Calculated properties

WC run on Ni (Fm-3m) finished: N(E) within ~0.4 eV of E_F = 1.461 states/eV per atom, spin polarization P close to the Fermi level = -70.36 %, largest local spin magnetic moment μ_spin = 0.700 μ_B; vs experimental value: ordered moment = 0.62 μB (for Ni, neutron scattering)
PBE run on WO2 (P21/c) finished: N(E) within ~0.4 eV of E_F = 0.232 states/eV per atom
LAK run on TaMoN2 (Pmm2), O substituting for N (next to 2 Mo and 4 Ta), 12.5% O finished: N(E) within ~0.4 eV of E_F = 0.387 states/eV per atom
PBE run on Al4Ni3Pt (P4/mmm) finished: N(E) within ~0.4 eV of E_F = 0.418 states/eV per atom